When trigonal ordered Cs0.5Li1.5S (P-3m1) (+2% equibiaxial strain in (0001)) is calculated with PW91, the V/N is 34.4 Å^3/atom.

When trigonal ordered GaSe0.25S0.75 (P3m1) (+1.5% equibiaxial strain in (0001)) is calculated with PET-MAD-S 1.6+D3(BJ) (machine-learned potential), the V/N is 22.6 Å^3/atom.

When cubic CoRh2O4 (Fd-3m) is calculated with DFT (r2SCAN), the V/N is 11.0 Å^3/atom.

When tetragonal NiAl7 (I4/mmm) is calculated with MEAM (force field), the V/N is 15.2 Å^3/atom.

When orthorhombic Ba2Ni3P4 (Ibam) is calculated with DFT (PBE), the V/N is 18.7 Å^3/atom.

We ran SevenNet-l3i5 (machine-learned potential) on rhombohedral Mg3Ag4In (R-3m) and found that its V/N is 19.0 Å^3/atom.

We ran DFT (r2SCAN) on cubic LaTiO3 (Pm-3m) (+1.2% biaxial strain in the (001) plane) and found that its V/N is 12.4 Å^3/atom. Experimentally, unstrained LaTiO3 (Pm-3m) has a volume of 12.05 Å³/atom (diffraction).

When Rb2CdSeSO6 (R3m) is calculated with DFT (PBEsol), the V/N is 16.4 Å^3/atom.